Simulation summary

At the PET-OMat-S (machine-learned potential) level, Zr<sub>2</sub>SnPtS<sub>8</sub> (C2/c) shows a volume of 23.1 Å³ per atom.
According to PET-OMAD-S+D3(BJ) (machine-learned potential), HfZr<sub>2</sub>GeO<sub>8</sub> (P-4m2) (P = 8 GPa) has a volume of 10.2 Å³ per atom.
At the PBE level, a two-dimensional structure of ScSbTe<sub>3</sub> shows an ionization potential of 5.29 eV.
According to r²SCAN, ordered Hf<sub>0.5</sub>Ti<sub>0.5</sub>MoS<sub>4</sub> (C2/m) has a mean distance from the Mo site to its 6 nearest neighbours of 2.430 Å.
According to rev-vdW-DF2, YAlBN<sub>3</sub> (Cmcm) has an energy of formation of -0.97 eV per atom.
According to PBE+D3, ordered Cd<sub>0.25</sub>Mg<sub>0.75</sub>O (P4mm) (remark: doubtful) has a density of states within about 0.2 eV of the Fermi level of 0.027 states/eV per atom.
According to r²SCAN, BaSr<sub>2</sub>V<sub>3</sub>O<sub>9</sub> (C222<sub>1</sub>) has a largest spin moment on one atom of 1.140 μB.
At the r²SCAN level, ordered KCl<sub>0.5</sub>Br<sub>0.5</sub> (R-3m) (+1% biaxial (0001) strain at constant perpendicular cell length) shows a mean distance to the nearest neighbour of 3.221 Å, a shortest distance from K to its first shell of neighbours of 3.195 Å and a longest distance from K to its first shell of neighbours of 3.297 Å.
At the PBE level, a two-dimensional structure of ordered WS<sub>1.5</sub>Se<sub>0.5</sub> (uniaxially strained by +1.5% along a shortest lattice vector) (remark: doubtful) shows an electron affinity of 3.47 eV.
According to r2SCAN+D4, CuInI<sub>4</sub> (P2/m) has a calculated smallest direct gap of 0.429 eV.
At the LDA (VWN) level, VSnTe<sub>4</sub> (P3m1) (spin-polarized, FM) shows a density of states within about 0.4 eV of the Fermi level of 0.793 states/eV per atom, a spin polarisation near the Fermi level of 43.17 % and a largest spin moment on one atom of 1.510 μB.
At the PBE level, Ir<sub>2</sub>Si (P6<sub>3</sub>/mmc) shows a density of states within about 0.2 eV of the Fermi level of 0.499 states/eV per atom.
At the r²SCAN level, Ti<sub>3</sub>Mo<sub>3</sub>Al<sub>2</sub>C<sub>4</sub> (P3m1) (P = 10 GPa) shows a calculated band gap of 0.00 eV.
At the PBE+U level, RbNiBO<sub>3</sub> (P2<sub>1</sub>2<sub>1</sub>2<sub>1</sub>) shows a largest spin moment on one atom of 1.780 μB.
According to PBEsol, ordered NbTi<sub>3</sub>Si<sub>3.5</sub>Ge<sub>0.5</sub> (Pmmm) ([100]–[010] shear strain: +2.25%) has a density of states within about 0.4 eV of the Fermi level of 0.601 states/eV per atom, an energy relative to the unstrained cell of 1.735 meV/atom and a shear stress of 1.728 GPa.
At the PBE+D3(BJ) level, AlNbN2Br2 (Pm) (-0.5% biaxial strain in the (100) plane) shows a longest distance from N to its first shell of neighbours of 1.984 Å and a strain normal to the (100) plane of 0.310 %.
According to AM05, CoNiSnSi (P4mm) (-1% biaxial strain in the (001) plane) has a volume of 13.4 Å³ per atom.
According to PBEsol, Zr<sub>2</sub>CN (P4/mmm) has a volume of 12.2 Å³ per atom.
At the rev-vdW-DF2 level, rock-salt PbSe (Fm-3m) (+3% [110] uniaxial strain) shows an energy relative to the unstrained cell of 4.290 meV/atom and a uniaxial stress, positive in tension of 1.588 GPa.
According to AM05, RbCuAlN<sub>2</sub> (P-4m2) (under biaxial strain of +0.5% in the (001) plane) has a net moment of 0.10 μB per atom.
At the PBE level, VWCN (Pmn21) shows a density of states within about 0.2 eV of the Fermi level of 0.142 states/eV per atom.
At the PBE+U level, MgCoMn<sub>4</sub>O<sub>8</sub> (F222) shows a volume of 11.3 Å³ per atom.
According to PBE, MnFe<sub>2</sub>Co (Pmmm) (-2.25% [100] uniaxial strain, lateral dimensions fixed) has a net moment of 2.00 μB per atom.
According to RPBE, Ag<sub>3</sub>IBr<sub>2</sub> (P-3m1) (remark: without LO-TO splitting) has a top optical phonon of 106 cm⁻¹.
As measured, Ti3Sn (P63/mmc) at ambient pressure has a density of 6 g/cm³. As measured, Ti3Sn (hexagonal D0_19, P63/mmc) at ambient pressure has a = 5.916, c = 4.764 Å (literature value). At the PBEsol level, hexagonal Ti<sub>3</sub>Sn (P = 12 GPa) shows a lattice constant a of 5.675 Å, a lattice constant c of 4.582 Å, a density of 6.816 g/cm³, a mean distance to the nearest neighbour of 2.804 Å, a shortest distance from Sn to its first shell of neighbours of 2.831 Å and a longest distance from Sn to its first shell of neighbours of 2.838 Å.
At the r²SCAN level, Fe<sub>3</sub>Co<sub>2</sub>Ni (P4/mmm) (+3% [001] uniaxial strain) shows a largest spin moment on one atom of 2.983 μB.
At the PBEsol level, CoRh (P3m1) shows a density of 10.93 g/cm³, a mean distance to the nearest neighbour of 2.516 Å, a lattice constant a of 2.611 Å, a lattice constant c of 12.49 Å and a mean distance from the Rh site to its 12 nearest neighbours of 2.615 Å.
According to PBE0, InAlPAs (Pmm2) (+2.4% biaxial strain in the (001) plane, other dimensions held) has a calculated smallest direct gap of 1.969 eV.
In the lab, unstrained LiCl (Fm-3m) shows a band gap of 9.33 eV. At the HSE06 level, rock-salt LiCl (Fm-3m) (+2% biaxial strain in the (001) plane) shows a calculated smallest direct gap of 7.773 eV.
At the PBEsol level, InAgOTe (P3m1) shows a volume of 22.1 Å³ per atom.
At the PBE+D3(BJ) level, a two-dimensional structure of LuTlAsCl (remark: doubtful) shows an ionization potential of 4.94 eV.
According to HSE06@PBE, a two-dimensional structure of SnSe (in-plane ε<sub>xx</sub> = ε<sub>yy</sub> = -1%) has an electron affinity of 3.26 eV.